Computed values

formula; symmetry; system; functional; result; experiment
dhcp Pd; P6₃/mmc; -1.6% uniaxial strain along [11-20]; MEAM (force field); volume 14.7 Å³/atom; unstrained Pd (Fm-3m): volume 14.71 Å³/atom (diffraction)
ordered Nb₀.₅Ta₀.₅Mo₂; P3m1; -; DFT-PBEsol; "elastic constant C33 371.4 GPa; elastic constant C44 120.2 GPa; Drude plasma energy (mean over directions) 7.442 eV; Drude plasma energy (in the basal plane) 7.735 eV; Drude plasma energy (along c) 6.818 eV; resistivity times mean free path, ρλ (mean over directions) 7.550 10⁻¹⁶ Ω m²"; -
GeSiC2; R3m; +2.4% shear strain between [1-100] and [0001]; DFT-r2SCAN; "energy relative to the unstrained cell 2.490 meV/atom; shear stress 2.850 GPa"; -
Ag1 Al1 Se2; P3m1; +1.5% uniaxial strain along [1-100], other dimensions held; PBE0; theoretical band gap 2.53 eV; unstrained Ag1 Al1 Se2 (I-42d): band gap 2.7 eV (powder, diffuse reflectance)